{"formula": "(111)-oriented orthorhombic FeRh6B3 surface", "sg": "Cmc2_1, no. 36", "xc": "r²SCAN", "surface energy [J/m2]": 2.19}
{"formula": "(10-10)-oriented hexagonal HfNbInC surface", "sg": "P6_3mc, no. 186", "xc": "r²SCAN", "work function [eV]": 3.97}
{"formula": "CaB2C6", "sg": "Fmm2", "case": "(010) surface", "xc": "r²SCAN", "remark": "may be polar", "surface energy [J/m2]": 1.09}
{"formula": "tetragonal SrInBi2", "sg": "P4/mmm, no. 123", "xc": "r2SCAN+rVV10", "shear modulus [GPa]": 18, "Young's modulus [GPa]": 46}
{"formula": "tetragonal Ca5SeS4", "sg": "I4/mmm, no. 139", "xc": "r²SCAN", "magnetic moment [μB/atom]": 0.00}
{"formula": "orthorhombic Ti4Cr2Ge5", "sg": "Ibam, no. 72", "xc": "PBEsol", "formation energy [eV/atom]": -0.56}
{"formula": "Ni3In2Se2", "sg": "R-3m", "xc": "r²SCAN", "remark": "the magnetic order is undecided", "magnetic moment [μB/atom]": 0.04}
{"formula": "monoclinic MgCoGa2", "sg": "P2_1/c, no. 14", "xc": "r²SCAN", "bulk modulus [GPa]": 98}
{"formula": "zircon-type ScAsO4", "sg": "I4_1/amd, no. 141", "xc": "r²SCAN", "volume [Å³/atom]": 11.5}
{"formula": "ZrNb2C2", "sg": "Immm", "xc": "r²SCAN", "magnetic moment [μB/atom]": 0.00}
{"formula": "orthorhombic LaVO3", "xc": "r²SCAN", "bulk modulus [GPa]": 180}
{"formula": "LiOH·H2O", "sg": "C2/m", "xc": "rev-vdW-DF2", "magnetic moment [μB/atom]": 0.00}
{"formula": "CsSrPO4", "sg": "P21/m", "xc": "r²SCAN", "volume [Å³/atom]": 18.5}
{"formula": "orthorhombic TiMoB2", "sg": "Pmc2_1, no. 26", "xc": "r²SCAN", "calculated band gap [eV]": 0.00}
{"formula": "trigonal Ir3Zn2Si", "sg": "P-3m1, no. 164", "xc": "the RPA on formation and cohesion (on r2SCAN's orbitals)", "formation energy by the RPA [eV per atom]": -0.42, "cohesive energy by the RPA [eV per atom]": 5.15}
{"formula": "perovskite MnTiO3", "xc": "r2SCAN+U", "shear modulus [GPa]": 104, "Young's modulus [GPa]": 268}
{"formula": "(11-1)-oriented triclinic MgMoO4 surface", "sg": "P-1, no. 2", "xc": "r²SCAN", "surface energy [J/m2]": 0.71}
{"formula": "rhombohedral Cs2Ba2O3", "sg": "R-3m, no. 166", "xc": "r²SCAN", "density [g/cm³]": 5.28, "energy above competing phases [meV/atom]": 9, "cohesive energy [eV/atom]": 4.04}
{"formula": "NiSiO3", "sg": "C2/c", "xc": "spin-polarised G0W0 from HSE06", "margin from the conduction edge up to the lowest empty d level by G0W0 from HSE06 [eV]": 0.00}
{"formula": "triclinic NiV9O15", "sg": "P-1, no. 2", "xc": "r2SCAN+U", "bulk modulus [GPa]": 225}
{"formula": "α-Ta5Si3", "sg": "I4/mcm", "xc": "r²SCAN", "formation energy [eV/atom]": -0.67, "experiment": "formation enthalpy -0.412 eV/atom (298 K)"}
{"formula": "hexagonal CaCuBi", "sg": "P6_3/mmc, no. 194", "xc": "ab initio molecular dynamics (r2SCAN, at a learned potential's melting point)", "volume of the crystal at the calculated melting point, by ab initio dynamics [Å³ per atom]": 26.55}
{"formula": "corundum-type Ti2O3", "sg": "R-3c, no. 167", "xc": "r²SCAN", "bulk modulus [GPa]": 231, "experiment": "bulk modulus 208 GPa"}
{"formula": "monoclinic BaPtI6", "sg": "C2/c, no. 15", "xc": "G0W0 from HSE06", "least direct gap by G0W0 from HSE06 [eV]": 2.39, "excess of the least direct gap over the band gap by G0W0 from HSE06 [eV]": 0.09}
{"formula": "tetragonal Zr5Te4", "sg": "I4/m, no. 87", "xc": "r²SCAN", "shear modulus [GPa]": 35, "Young's modulus [GPa]": 90}
{"formula": "cubic Ta3CoAl2C", "sg": "Fd-3m, no. 227", "xc": "r²SCAN", "volume [Å³/atom]": 13.7}
{"formula": "monoclinic TlSeS", "sg": "C2/c, no. 15", "xc": "r2SCAN+rVV10", "formation energy [eV/atom]": -0.19}
{"formula": "alpha-Cu3V2O8", "sg": "P-1", "xc": "r2SCAN+U+rVV10", "largest atomic moment [μB]": 0.72, "magnetisation [T]": 0.00, "lead of parallel spins over the best other order [meV per magnetic atom]": -5.2}
{"formula": "orthorhombic Ho(TeO3)Cl", "sg": "Pnma, no. 62", "xc": "r2SCAN+rVV10", "volume [Å³/atom]": 18.8, "experiment": "volume 19.18 Å³/atom (diffraction)"}
{"formula": "hexagonal Li3P", "sg": "P63/mmc", "xc": "HSE06", "calculated least direct gap [eV]": 2.82}
{"formula": "tetragonal Th4Ge3Se", "sg": "I4/mmm, no. 139", "xc": "r²SCAN", "bulk modulus [GPa]": 94}
{"formula": "tetragonal Cu2ZnCl4", "sg": "I-42m, no. 121", "xc": "AFQMC on cohesion (against r2SCAN)", "correction by AFQMC to the cohesive energy [eV per atom]": 0.02}